Simulation summary

Task: estimate the DFT (PBEsol) result for a (110)-oriented surface of K2MnH6 in Fm-3m (thickness t = 11.4 Å).
Answer: conduction band minimum below the vacuum level 3.7 eV

Task: estimate the r2SCAN meta-GGA result for a (110)-oriented surface of HfNiGe in F-43m (thickness t = 8.2 Å).
Answer: conduction band minimum below the vacuum level 4.0 eV

Task: estimate the DFT-LDA result for a (11-20)-oriented surface of SrGeF6 in R-3m (thickness t = 7.1 Å).
Answer: conduction band minimum below the vacuum level 3.8 eV

Task: estimate the r2SCAN meta-GGA result for a (110)-oriented surface of Cs2GeBr6 in Fm-3m (thickness t = 15.1 Å).
Answer: conduction band minimum below the vacuum level 5.4 eV

Q: What does DFT (PBEsol) give for a (100)-oriented surface of InSb in P42/mnm (thickness t = 11.9 Å)?
A: The conduction band minimum below the vacuum level is 4.3 eV.
When InSb (F-43m) is measured, the electron affinity is 4.59 eV.

Q: What does r2SCAN meta-GGA give for a (11-20)-oriented surface of AgCl in R3m (thickness t = 8.4 Å)?
A: The conduction band minimum below the vacuum level is 4.6 eV.
Experimentally, AgCl (Fm-3m) has an electron affinity of 3 eV.

Q: What does HSE06 hybrid DFT give for the (11-20) surface of InAl3As2Sb2 in R3m (10.6 Å film)?
A: The conduction band minimum below the vacuum level is 4.1 eV.

Task: estimate the HSEsol result for a (100)-oriented surface of CdZn2SeTe2 in I-4m2 (thickness t = 6.4 Å).
Answer: conduction band minimum below the vacuum level 3.7 eV

Task: estimate the MS-PBEl result for a nanosheet of SnSe2 in R-3m (number of layers: 5).
Answer: conduction band minimum below the vacuum level 5.3 eV
When SnSe2 (P-3m1) is measured, the electron affinity is 5.18 eV (n-type).

Task: estimate the r2SCAN meta-GGA result for a (110)-oriented surface of SrV2O6 in C2/m (thickness t = 6.7 Å) (remark: doubtful: the cells may differ in a second way, such as a distortion that only some of them made, so their differences needn't come from the stated change).
Answer: conduction band minimum below the vacuum level 4.0 eV

Task: estimate the HISS result for a (100)-oriented surface of CdSe in Pmmn (thickness t = 4.3 Å).
Answer: conduction band minimum below the vacuum level 3.6 eV
In experiments on CdSe (P63mc), the electron affinity is 4.95 eV (approximate value).

Task: estimate the DFT-LDA result for a (010)-oriented surface of InSb2Se in P-1 (thickness t = 14.0 Å).
Answer: conduction band minimum below the vacuum level 4.3 eV

Task: estimate the HSE06 hybrid DFT result for the (100) surface of La2OSe2 in Cmc21 (4.2 Å film).
Answer: conduction band minimum below the vacuum level 2.8 eV

Q: What does DFT (PBEsol) give for a (100)-oriented surface of Sr2ScO3F in P4/nmm (thickness t = 4.0 Å)?
A: The conduction band minimum below the vacuum level is 1.3 eV.

Task: estimate the HSE06 hybrid DFT result for a (001)-oriented slab of Ir2O2F3 (ca. 11 Å thick, in the ordered crystal's own setting, outermost F sites occupied by Cl) (remark: doubtful).
Answer: conduction band minimum below the vacuum level 6.3 eV

Task: estimate the MS-PBEl result for a (100)-oriented surface of Fr2PtH2 in I4/mmm (thickness t = 8.8 Å).
Answer: conduction band minimum below the vacuum level 1.2 eV